{"formula": "Ag15Hg2Al15O32", "sg": "Cm", "xc": "DFT (r2SCAN)", "calculated band gap [eV]": 1.5}
{"formula": "ordered LaIn0.5Al0.5O3", "sg": "Cmc2_1, #36", "xc": "hybrid DFT (HSE06)", "calculated band gap [eV]": 4.1}
{"formula": "TeSeO4", "sg": "Ima2, #46", "xc": "hybrid DFT (HSE06)", "calculated band gap [eV]": 4.2}
{"formula": "BaLu2Se4", "sg": "Pnma", "xc": "hybrid DFT (HSE06)", "calculated band gap [eV]": 2.1}
{"formula": "Sn3PbO8", "sg": "Cmmm, #65", "xc": "hybrid DFT (HSE06)", "calculated band gap [eV]": 1.9}
{"formula": "NaLiIn2Te4", "sg": "R-3m", "case": "start: HSE06", "xc": "GW (G0W0 from HSE06)", "calculated band gap [eV]": 0.7}
{"formula": "BiY3O6", "sg": "Ia-3, #206", "xc": "hybrid DFT (HSE06)", "calculated band gap [eV]": 3.5}
{"formula": "Cr7GdN16", "sg": "P-6m2, #187", "xc": "r²SCANh", "calculated band gap [eV]": 0.0}
{"formula": "Ta2TiO7", "sg": "P-1, #2", "xc": "hybrid DFT (HSE06)", "calculated band gap [eV]": 4.0}
{"formula": "Ga15MoN16", "sg": "Cm", "xc": "hybrid DFT (HSE06)", "calculated band gap [eV]": 0.2}
{"formula": "AlZnSiN3", "sg": "I-42d, #122", "xc": "r²SCAN+rVV10", "calculated band gap [eV]": 3.6}
{"formula": "Cr2Mg3F12", "sg": "P2_1/c, #14", "xc": "hybrid DFT (HSE06)", "calculated band gap [eV]": 5.5}
{"formula": "NaLiMg4Ga2Te8", "sg": "P-42m", "xc": "r²SCAN+rVV10", "calculated band gap [eV]": 2.2}
{"formula": "Y2O2Te", "sg": "I4/mmm, #139", "xc": "hybrid DFT (HSE06)", "calculated band gap [eV]": 1.7}
{"formula": "ordered Mg0.25Hg0.5Cd0.25Ge0.5Si0.5P2", "sg": "P1, #1", "xc": "G0W0 with spin-orbit coupling", "calculated band gap [eV]": 2.0}
{"formula": "Nb3BiAgNa11O16", "sg": "Cm, #8", "xc": "r²SCANh", "calculated band gap [eV]": 2.4}
{"formula": "Pd3Se8", "sg": "P1, #1", "xc": "DFT (r2SCAN)", "calculated band gap [eV]": 0.8}
{"formula": "Ca6Bi2S9", "sg": "P-3m1", "xc": "G0W0 with spin-orbit coupling", "calculated band gap [eV]": 1.7}
{"formula": "PtNa2Te3", "sg": "C2/m, #12", "xc": "r²SCAN+rVV10", "calculated band gap [eV]": 0.5}
{"formula": "OsAs2Se", "sg": "Pnnm", "xc": "hybrid DFT (HSE06)", "calculated band gap [eV]": 0.8}
{"formula": "Nb12Sr8BaTl3O39N", "sg": "Pm, #6", "case": "non-spin-polarized", "xc": "r²SCANh", "calculated band gap [eV]": 2.3}
{"formula": "CdK2GeSe4", "sg": "I-42m, #121", "xc": "hybrid DFT (HSE06)", "calculated band gap [eV]": 2.7}
{"formula": "MgGe28MoTe6Se24", "sg": "P1, #1", "xc": "hybrid DFT (HSE06)", "calculated band gap [eV]": 0.0}
{"formula": "LuAlO3", "sg": "Pnma", "xc": "an optimally tuned hybrid with spin-orbit coupling", "calculated band gap [eV]": 8.9}
{"formula": "AgPS3", "sg": "C2/m, #12", "xc": "an optimally tuned hybrid with spin-orbit coupling", "calculated band gap [eV]": 2.7}
{"formula": "Lu2YO3(OH)Se", "sg": "R-3m", "xc": "G0W0 with spin-orbit coupling", "calculated band gap [eV]": 3.6}
{"formula": "VTa12O33", "sg": "C2, #5", "xc": "hybrid DFT (HSE06)", "calculated band gap [eV]": 0.0}
{"formula": "K2Sr2Mg5Ti2Sb6TeO30", "sg": "P3", "xc": "hybrid DFT (HSE06)", "calculated band gap [eV]": 4.6}
{"formula": "TaNaCs2Te4", "sg": "I-42m, #121", "xc": "r²SCAN+rVV10", "calculated band gap [eV]": 1.6}
{"formula": "NbYSr2O6", "sg": "P2_1/c, #14", "xc": "DFT-PBEsol", "calculated band gap [eV]": 3.4, "measured": "band gap 3.9 eV (powder, diffuse reflectance)"}
{"formula": "SnIrTa", "sg": "P4_2/mmc, #131", "xc": "DFT (r2SCAN)", "calculated band gap [eV]": 0.6, "measured": "SnIrTa (F-43m): optical gap 2.4 eV (diffuse reflectance)"}
{"formula": "Ta2O5", "sg": "C2, #5", "xc": "hybrid DFT (HSE06)", "calculated band gap [eV]": 3.8, "measured": "Ta2O5 (phase not stated): band gap 4.2 eV (300 K)"}